formula; space group; case; functional; remark; result; observed
WGe (tungsten germanide); #198; -; GGA-PBE; -; formation enthalpy 0.1 eV atom⁻¹; -
InGaO3 (indium gallium oxide); #161; (11-20) surface, 5.3 Å slab; GGA-PBE; -; CBM depth below vacuum 5.4 eV; -
CeCu2Ge2 (cerium copper germanide); #139; substitutional Sb impurity at the Ge site, 1/10 substitution; GGA-PBE; -; substitution energy 0.4 eV; -
ordered Mg0.4Cd0.4Zn0.2Te; #8; neutral Zn-on-Cd antisite (site 1 of 2), cell size N_atoms = 30; r²SCAN; -; "average nearest-neighbor outward relaxation at the defect site -0.153 Å; largest displacement magnitude among host-lattice atoms 0.160 Å"; -
YScIn2N4 (yttrium scandium indium nitride); #160; -; GGA-PBEsol; -; "a 3.314 Å; lattice constant c 31.92 Å"; -
rock-salt VC; Fm-3m; (001) surface, 4.1 Å film; GGA-PBEsol; -; work function Φ 4.0 eV; VC (Fm-3m): work function = 3.85 eV (298 K)
CoRu2Ni2Si10 (cobalt ruthenium nickel silicide); #44; -; MACE-MPA-0 (machine-learned potential); -; bulk modulus B 169 GPa; -
B20 cobalt monogermanide; -; (0 0 1) surface, 4.6 Å slab; LDA; -; work function Φ 4.6 eV; -
ordered PtS0.5SeTe0.5; #156; sheet, 1 layer thick; MACE-MPA-0 (machine-learned potential); doubtful: it includes the strain energy of another functional's geometry; formation enthalpy -0.3 eV atom⁻¹; -
CsCrAs2Te7; #5; -; GGA-PBE; -; cell volume per atom 42 Å3/atom; -
Zn3STe2; #8; -; GLLB-SC; -; orientationally averaged effective hole mass (harmonic average) 0.241 m0; -
ordered NaMnAs0.5Sb0.5; #99; neutral vacancy on the Mn sublattice, 24-atom supercell, referenced to the pure elements; GGA-PBEsol; -; E_f 1.0 eV; -
chromium diantimonide (CrSb2); #58; (0 1 0) surface, 6.8 Å slab; GGA-PBEsol; -; work function Φ 4.6 eV; -
α-cobalt; -; (0001) surface, 10.1 Å slab; PW91; -; work function Φ 5.0 eV; work function = 5.2 eV (single crystal, (0001) face, angle-resolved photoemission)
BaSnP2O8; #12; -; r²SCAN; -; "a 8.216 Å; unit-cell edge length b 5.261 Å; lattice constant c 7.913 Å; conventional unit-cell parameter β 94.73 deg"; a = 8.214, b = 5.246, c = 7.894 Å (single crystal, single-crystal X-ray diffraction, on the paper's own axes)
C54 TiSi2; Fddd; W substituting for Ti, 1 in 12; RPBE; -; density of states within about 0.4 eV of the Fermi energy 0.326 states/eV per atom; -
HfSi3O8; #71; -; r²SCAN; -; formation enthalpy -2.9 eV atom⁻¹; -
ordered Sc0.5In0.25Al0.25N; #47; -; r²SCAN; -; electron effective mass m* 0.32 m0; -
indium monotelluride (InTe); #140; (1 0 1) surface, 8.1 Å slab; GGA-PBEsol; -; CBM depth below vacuum 4.1 eV; -
TiSnS4 (titanium tin sulfide); #10; -; vdW-DF; -; density of states within about 0.2 eV of the Fermi energy 0.182 states/eV per atom; -
calcium nitride chloride (Ca2NCl); #164; -; GGA-PBE; -; "a 3.617 Å; lattice constant c 6.891 Å"; -
RuAsN; #31; (1 0 0) surface, 8.5 Å slab; GGA-PBEsol; -; density of states within about 0.2 eV of the Fermi energy 0.438 states/eV per atom; -
BaCdSbF; P4/nmm; (100) surface, 7.0 Å film; GGA-PBE; -; valence band maximum below the vacuum level 3.2 eV; -
ordered Al1.5In0.5O3; #146; -; GGA-PBE; -; cell volume per atom 10 Å3/atom; -